Calculations on Zr3Ir6Fe2Co (C2/m) with PET-OMat-S (machine-learned potential) yield an E_f of -0.5 eV atom⁻¹.

Calculations on VFeP (P6₃/mmc, #194) with PBEsol yield a lowest q = 0 optical phonon frequency ν_opt (minus sign if imaginary) of -130.7 1/cm.

Calculations on Ir4Cu (I4/m) with SOGGA yield a computed E_gap of 0.0 eV.

With LDA, we obtain for Ti₁₀PbSi (C2/m, #12) a N(E) within ~0.4 eV of EF of 1.328 states/eV per atom.

With TASK, we obtain for Mg3HgTe4 (P-43m) (at 6 GPa) a computed direct gap Eg,dir of 2.113 eV.

With r²SCAN, we obtain for LiGaSeS (I2₁2₁2₁, #24) an average volume per atom of 22 Å³ per atom.

With OFR2, we obtain for Hf₂Ti₂CN₃ (Pmmm, #47) (with the lattice vectors of Hf₂Zr₂CN₃) a N(E) within ~0.2 eV of EF of 0.387 states/eV per atom.

With HSE12, we obtain for Li₂IrIn (F4̄3m, #216) an average volume per atom of 15 Å³ per atom. In the lab, Li2IrIn (Fm-3m) shows a volume of 17.01 Å³/atom (diffraction).